Simulation summary

compound	symmetry	case	theory	remark	result	observed
RbBiO2	C2/c	-	DFT-r2SCAN	-	static dielectric constant κ 11.5	-
Heusler NbCo2Al	Fm-3m	-	DFT-r2SCAN	-	a 5.935 Å; density 7.553 g/cm3; average distance from each atom to its closest neighbor 2.570 Å	a = 5.94 Å
Zr2MnCo6Sn3	Immm	-	DFT-r2SCAN	without LO-TO splitting	maximum zone-center phonon frequency (no LO-TO splitting) 247 1/cm	-
CaIrMnSi<sub>2</sub> (calcium iridium manganese silicide)	I-4m2, tetragonal	-	PBEsol+DMFT	-	largest persistent d-electron local moment in the paramagnet 2.479 Bohr magnetons; largest equal-time local magnetic moment of any d shell 2.896 Bohr magnetons	-
chalcopyrite CuInSe<sub>2</sub>	-	+1.6% uniaxial strain along [110], other dimensions held	DFT-r2SCAN	-	strain energy E<sub>s</sub> 1.893 meV atom⁻¹; applied uniaxial stress (σ > 0 for tension) 1.523 GPa	-
GaAl<sub>5</sub>PAs<sub>5</sub>	P3m1, trigonal	-	DFT-r2SCAN	-	atomic volume 22.5 Å³/atom	-
Ta-Mo compound Ta<sub>5</sub>Mo	P-3m1, trigonal	-	HSEsol+SOC	-	calculated VBM–CBM gap 0.00 eV	-
T-YNbO<sub>4</sub>	-	-	DFT-r2SCAN	-	calculated lowest direct band-gap energy E<sub>dir</sub> 4.499 eV	YNbO4 (C2/c): band gap 4.4 eV (transmittance)
Hf<sub>3</sub>NbCN<sub>3</sub>	Pmmm, orthorhombic	-	MACE-MPA-0 (machine-learned potential)	-	enthalpy of formation -1.46 eV atom⁻¹	-
V-Co-Al compound VCo<sub>3</sub>Al<sub>2</sub>	P4/mmm, tetragonal	-	DFT-r2SCAN	-	enthalpy of formation -0.42 eV atom⁻¹	-
Rb<sub>2</sub>TaSBr<sub>5</sub>	I4mm, tetragonal	-	RS-DDH	-	calculated VBM–CBM gap 3.93 eV	-
ScZrGe<sub>4</sub> (scandium zirconium germanide)	F-43m, cubic	-	r2SCAN-L	-	average DOS within approximately ±0.2 eV of the Fermi level 0.893 states/eV per atom	-
In<sub>3</sub>Al<sub>2</sub>As<sub>3</sub>Sb<sub>2</sub>	R3m, rhombohedral	+3% biaxial strain in the (10-10) plane, other dimensions held	DFT-HSE06	-	strain energy E<sub>s</sub> 20.37 meV atom⁻¹; mean in-plane stress σ<sub>∥</sub> (positive = tensile) 3.541 GPa	-
In2GaAlSb4	P-4m2	-	DFT-r2SCAN	-	a 4.496 Å; lattice constant c 12.68 Å; density 5.267 g/cm3; average distance from each atom to its closest neighbor 2.720 Å	-
Co-Pd-Al compound CoPd<sub>2</sub>Al<sub>3</sub>	P-3m1, trigonal	-	DFT (LDA)	-	enthalpy of formation -0.76 eV atom⁻¹	-
In3Ga2AsP4	Imm2	-	DFT-PBEsol	-	softest optical mode frequency at q = 0 (negative if unstable) 44.66 1/cm; lattice thermal conductivity at 300 K, averaged over x, y and z 17.77 W/m-K; average κ<sub>L</sub> at 300 K (isotopically pure) 18.00 W/m-K	-
Nb-Co-Ni-Al compound NbCoNiAl	F-43m, cubic	-	PBEsol+SOC	-	net spin moment 0.20 μB per atom	-
BaGa2O4	Ama2	-	DFT-HSE06	-	enthalpy of formation -2.31 eV atom⁻¹	-
SrCu2SiS4	I-42m	+2.4% biaxial strain in the (001) plane	SevenNet-0 (machine-learned potential)	without LO-TO splitting	maximum zone-center phonon frequency (no LO-TO splitting) 455 1/cm	-
Ga<sub>5</sub>P<sub>4</sub>As	Imm2, orthorhombic	-	GFN1-xTB (tight binding)	without LO-TO splitting	maximum zone-center phonon frequency (no LO-TO splitting) 338 1/cm	-
TiWCoCu	Pmmm	+2% uniaxial strain along [001]	HISS	-	softest optical mode frequency at q = 0 (negative if unstable) 118.8 1/cm	-
delafossite AgInO<sub>2</sub>	-	-3% uniaxial strain along [11-20]	BLYP	-	strain energy E<sub>s</sub> 5.941 meV atom⁻¹; applied uniaxial stress (σ > 0 for tension) -3.811 GPa	-
MoGaO<sub>4</sub> (molybdenum gallium oxide)	I4<sub>1</sub>md, tetragonal	-	HSE12	-	largest atomic spin magnetic moment 0.619 Bohr magnetons	-
GeSi<sub>2</sub>	P3m1, trigonal	+1.2% uniaxial strain along [0001]	DFT-r2SCAN	-	average strain perpendicular to the loading direction -0.178 %	-